DFT results

fluorite-type PtSn2 (space group Fm-3m), +1.2% biaxial strain in the (110) plane / r2SCAN meta-GGA / average volume per atom: 22.9 Å³ per atom; vs measured: unstrained PtSn2 (Fm-3m): volume 22.25 Å³/atom (diffraction)
orthorhombic Ti2Al5Ag (space group Amm2) / LAK (remark: doubtful: it includes the strain energy of another functional's geometry) / enthalpy of formation: -0.26 eV per atom
tetragonal Cu3In (space group I4/mmm) / PET-MAD-S 1.6 (machine-learned potential) / enthalpy of formation: 0.02 eV per atom
MnZn2CoSe4 (space group P-42m), +0.75% uniaxial strain along [001] / r2SCAN meta-GGA / maximum spin magnetic moment on a single atom: 4.292 Bohr magnetons / ΔE vs. the undeformed cell: 0.191 meV per atom / tension-positive uniaxial stress: 0.368 GPa
cubic AlPdNiIn (space group F-43m) / LAK / theoretical E_g: 0.00 eV
monoclinic BiIn3Se6 (space group Pm) / r2SCAN+D3(BJ) (remark: doubtful) / directionally averaged hole effective mass (harmonic mean): 0.556 m₀
rhombohedral MgCaO2 (space group R-3m), -2.4% biaxial strain in the (0001) plane, other dimensions held / r2SCAN+D3(BJ) / minimum optical phonon frequency ω_min at the Γ point (imaginary modes negative): 238.1 cm⁻¹ / mean clamped-ion dielectric constant: 3.385 / polarization-averaged long-wavelength refractive index: 1.840 / extraordinary minus ordinary refractive index: 0.011
tetragonal InBi (space group P4/nmm), +2.25% shear strain between [100] and [001] / HSEsol / theoretical E_g: 0.00 eV
orthorhombic Al3PSb2 (space group Imm2) / DFT-LDA / average volume per atom: 25.3 Å³ per atom
monoclinic Cu2ZrTe3 (space group C2/m), at 2 GPa / DFT (PBEsol) / minimum optical phonon frequency ω_min at the Γ point (imaginary modes negative): 41.76 cm⁻¹
δ-GaSe (space group P6_3mc), -2% uniaxial strain along [1-100] / r2SCAN+D3(BJ) / ΔE vs. the undeformed cell: 3.009 meV per atom / tension-positive uniaxial stress: -1.969 GPa
monoclinic K2PbSTe (space group P2_1/m), +3.6% shear strain between [100] and [010] / HISS+SOC / theoretical E_g (direct): 1.769 eV
tetragonal Ta2Si (space group I4/mcm) / SevenNet-l3i5 (machine-learned potential) (remark: without LO-TO splitting) / highest phonon wavenumber at q = 0 (without LO–TO splitting): 392 cm⁻¹
MgZn2Se3 (space group I-4m2) / RS-DDH (remark: doubtful: the result may have an error that comes from the set-up or the analysis) / theoretical E_g: 2.79 eV
cubic ZrFeRhGa (space group F-43m), +1.5% biaxial strain in the (001) plane / HSE06 hybrid DFT / ΔE vs. the undeformed cell: 7.092 meV per atom / average in-plane normal stress (+ tensile, − compressive): 5.137 GPa
rhombohedral SnGe2C (space group R3m) / HSE06 hybrid DFT (remark: without LO-TO splitting) / highest phonon wavenumber at q = 0 (without LO–TO splitting): 619 cm⁻¹